Simulation summary

crystal & space group & system & theory & remark & result & experimental value \\
\hline
SnZnN$_{2}$ & Ima2 & - & PBEsol & - & mean atomic volume 14 Å^3/atom & - \\
SnSi$_{11}$ & Cm & biaxially strained by +3% in the (001) plane & PBEsol & - & a-axis length 20.91 angstrom; cell parameter along the b axis 4.022 angstrom; cell parameter along the c axis 6.676 angstrom; ρ 2.709 g cm⁻³; average nearest-neighbor distance ⟨d$_{NN}$⟩ 2.389 angstrom; shortest Sn–neighbor distance in the first coordination shell 2.523 angstrom & - \\
Co3Pd & C2/m & - & BLYP & - & mean atomic volume 13 Å^3/atom & - \\
SrBPF$_{10}$ & P-62m & - & PET-MAD-S 1.6 (machine-learned potential) & - & formation energy -3.3 eV atom⁻¹ & - \\
ThSi & P63/mmc & -3% uniaxial strain along [0001] & r2SCAN & doubtful & electronic density of states near the Fermi level (within about 0.2 eV) 0.327 states/eV per atom; total energy per atom referenced to zero strain 18.43 meV/atom & - \\
ordered Al$_{0.25}$Ga$_{0.75}$BNP & P-6m2 & biaxially strained by +3% in the (0001) plane & PBE+D3(BJ) & - & total energy per atom referenced to zero strain 43.49 meV/atom; mean in-plane stress σ$_{∥}$ (positive = tensile) 14.81 GPa & - \\
rhombohedral BaTiO3 & R3m & +3% uniaxial strain along [0001], other dimensions held & revPBE & doubtful & harmonic average of the effective mass of holes over crystal directions 1.269 m0 & - \\
cotunnite-type SnCl$_{2}$ & Pnma & - & LDA & - & CBM effective mass 0.80 m0 & - \\
ordered Nb$_{0.8}$Ta$_{0.2}$N & P-6m2 & -1% strain applied along the [0001] axis & PBE & - & electronic density of states near the Fermi level (within about 0.2 eV) 0.106 states/eV per atom & - \\
ordered ZnSn$_{0.5}$Si$_{0.25}$Ge$_{0.25}$O$_{3}$ & R3 & - & PBE+D3(BJ) & - & calculated minimum vertical band gap 1.369 eV & - \\
Nb4FeP & P4/mcc & - & PBE & - & maximum site-projected spin moment 0.000 μ_B & - \\
NiCoFe & Amm2 & biaxially strained by +1.5% in the (001) plane & PBEsol & - & total magnetic moment per atom 1.6 μB/atom & unstrained Fe0.333Co0.333Ni0.333 (alloy, Fm-3m): saturation moment per atom = 1.702 μB (5 K, SQUID magnetometry) \\